compound	space group	case	theory	remark	highest zone-center phonon [cm⁻¹]	observed
Ta3Ir4Ag intermetallic	#123	-	MACE-MPA-0 (machine-learned potential)	without LO-TO splitting	158	-
Ag2 Bi1 Ni6 Sb1 Sn4	#1	-	PET-OMat-S (machine-learned potential)	without LO-TO splitting	238	-
C1 Nb10 Si6	#162	-	PET-OMat-S (machine-learned potential)	without LO-TO splitting	543	-
F1 Ir1 Te1	#156	-	PET-MAD-S 1.6+D3(BJ) (machine-learned potential)	without LO-TO splitting	270	-
Pd3Au8	C2/m	-	SevenNet-0 (machine-learned potential)	without LO-TO splitting	126	-
ZnV2O6 (zinc metavanadate)	#38	-	MACE-MPA-0+D3(BJ) (machine-learned potential)	without LO-TO splitting	1021	ZnV2O6 (C2/m): highest zone-centre phonon 914 cm⁻¹ (powder, Raman)
Sc2FeAl4Si2 (scandium iron aluminum silicide)	#139	-	SevenNet-l3i5 (machine-learned potential)	without LO-TO splitting	394	-
MoFe2Ge (molybdenum iron germanide)	#40	-	PET-OMat-S (machine-learned potential)	without LO-TO splitting	314	-
YCo2B2 (yttrium cobalt boride)	#70	-	MACE-MPA-0 (machine-learned potential)	without LO-TO splitting	707	-
NiGeO2	P1	-	PET-OMat-S (machine-learned potential)	without LO-TO splitting	670	-
Ca2Au3Ga	R-3m	-	HSE	without LO-TO splitting	212	-
Br4 Cs2 I2 W1	#139	-	SevenNet-l3i5 (machine-learned potential)	without LO-TO splitting	176	-
C10H6Cl2N2S2	#2	at 4 GPa	r2SCAN+D3(BJ)	without LO-TO splitting	3274	-
Ti5In3 intermetallic	#65	-	HSE	without LO-TO splitting	274	-
Cd2 K1 Li2 Rb1 Te4	#21	-	GGA-PBEsol	without LO-TO splitting	301	-
LiSiNO	Pmmn	-	MACE-MPA-0 (machine-learned potential)	without LO-TO splitting	824	-
InTlH6 (indium thallium hydride)	#225	-	LDA	without LO-TO splitting	1539	-
Cu2HgIn2Se5 (copper mercury indium selenide)	#8	-	GGA-PBEsol	without LO-TO splitting	220	-
CaGa2S4 (calcium thiogallate)	#97	-	MACE-MPA-0 (machine-learned potential)	without LO-TO splitting	380	-
Na3VTe4 (sodium vanadium telluride)	#160	-	GGA-PBEsol	without LO-TO splitting	278	-
As1 La4 Se3	#166	-	PET-OMat-S (machine-learned potential)	without LO-TO splitting	174	-
Li2InGaSe4 (lithium indium gallium selenide)	#121	-	r²SCAN	without LO-TO splitting	417	-
hexagonal La2O3	P-3m1	+2% biaxial strain in the (11-20) plane	GGA-PBEsol	without LO-TO splitting	431	unstrained La2O3 (P-3m1): highest zone-centre phonon 408 cm⁻¹ (single crystal, Raman spectroscopy)
NiZnCl6 (nickel zinc chloride)	#148	-	SevenNet-0 (machine-learned potential)	without LO-TO splitting	281	-